Computed values

Task: estimate the vdW-DF-cx result for an atomically thin sheet of rhombohedral scandium(III) telluride (space group R-3m, No. 166) (2 monolayers).
Answer: electron affinity χ 4.85 eV

Task: estimate the PBEsol result for rhombohedral CSi3 (space group R3m, No. 160).
Answer: V/N 14.2 Å³ per atom

Q: What does EAM (force field) give for L10 AuCu?
A: The V/N is 14.1 Å³ per atom.
Experimentally, it has a volume of 14.39 Å³/atom (diffraction).

Q: What does HSE06@PBE give for a (11-20)-oriented surface of rhombohedral aluminum indium oxide (AlInO3) (space group R3c, No. 161) (d_slab = 7.7 Å)?
A: The VBM depth below vacuum is 7.77 eV.

Q: What does PBE give for the (100) surface of Ni2Cu (space group I4/mmm) (6.2 Å film)?
A: The electron work function is 4.55 eV.

Q: What does revPBE give for a silicon atom occupying an arsenic lattice site (site 3 of 3) in triclinic InGaPAs (space group P1, No. 1) (substituted fraction x = 1/6)?
A: The calculated energy separation between the highest filled and lowest empty states is 0.000 eV.

Task: estimate the PET-OMat-S (machine-learned potential) result for rhombohedral Ta-Al compound TaAl (space group R-3m, No. 166).
Answer: formation enthalpy -0.07 eV atom⁻¹
In the lab, TaAl (phase not stated) shows a formation enthalpy of -19.2 kcal/mol (298 K).

Q: What does PBE give for the (11-20) surface of anti-CdCl2-type Cs2O (space group R-3m) (8.3 Å film)?
A: The VBM depth below vacuum is 2.09 eV.

Task: estimate the optB88-vdW result for trigonal Ti2HfCN2 (space group P-3m1, No. 164) (remark: doubtful: it includes the strain energy of another functional's geometry).
Answer: formation enthalpy -1.81 eV atom⁻¹

Q: What does PBE give for the (11-20) surface of BaYbPBr (space group R3m) (6.7 Å film) (remark: 4f levels left out)?
A: The VBM depth below vacuum is 3.14 eV.

Task: estimate the PET-MAD-S 1.6 (machine-learned potential) result for AgPt (space group P4/mmm) (remark: doubtful: the cell and its end members may not have kept one structure).
Answer: mixing energy relative to Pt and Ag in the Fm-3m structure 36.01 meV per atom

Q: What does LDA give for the (100) surface of epsilon-Ag3Sn (space group Pmmn) (7.2 Å film)?
A: The electronic density of states near the Fermi level (within about 0.2 eV) is 0.299 states/eV per atom.